According to vdW-DF, rubidium (space group I4/mmm, tetragonal) has a volume of 75.5 Å³/atom. Measurements on Rb (Im-3m) find a volume of 88.14 Å³/atom (77 K, diffraction).
At the SOGGA level, nickel trifluoride (space group Pm-3m, cubic) shows a volume of 12.5 Å³/atom.
At the MACE-MPA-0 (machine-learned potential) level, cubic titanium disulfide shows a volume of 20.1 Å³/atom. When TiS2 (C2/m) is measured, the volume is 39.12 Å³/atom (diffraction).
According to PET-MAD-S 1.6 (machine-learned potential), Hg2Mg3SSe4 (space group R3m, rhombohedral) ([0001] axis strained uniaxially by +0.8%) has a volume of 27.1 Å³/atom.
According to PET-OMat-S (machine-learned potential), lead carbonate (space group Pmmn, orthorhombic) has a volume of 13.4 Å³/atom. When PbCO3 (Pnma) is measured, the volume is 13.50 Å³/atom (diffraction).
According to MACE-MPA-0 (machine-learned potential), In12C2P3N (space group P1) (+1.2% biaxial strain in the (001) plane) has a volume of 21.8 Å³/atom.
According to r²SCAN+rVV10, Nb4Mn (space group I4/m) has a volume of 16.4 Å³/atom.
At the r²SCAN+SOC level, lanthanum zirconate (space group Fd-3m, cubic) (+1.2% biaxial strain parallel to (111)) shows a volume of 14.6 Å³/atom. Measurements on unstrained La2Zr2O7 (Fd-3m) find a volume of 14.26 Å³/atom (diffraction).
At the PBEsol level, Ti6IrNi (space group Pm-3) shows a volume of 14.8 Å³/atom.
At the PBEsol level, Mo3GaC2 (space group P63/mmc) shows a volume of 12.1 Å³/atom.
At the r²SCAN+SOC level, AsP3Pd2Sr (space group Imm2, orthorhombic) (-0.8% biaxial strain parallel to (010)) shows a volume of 20.1 Å³/atom.
According to PBEsol, scandium aluminate (space group P6_3/mmc, hexagonal) has a volume of 11.1 Å³/atom. In the lab, ScAlO3 (Pnma) shows a volume of 9.30 Å³/atom (293 K, diffraction).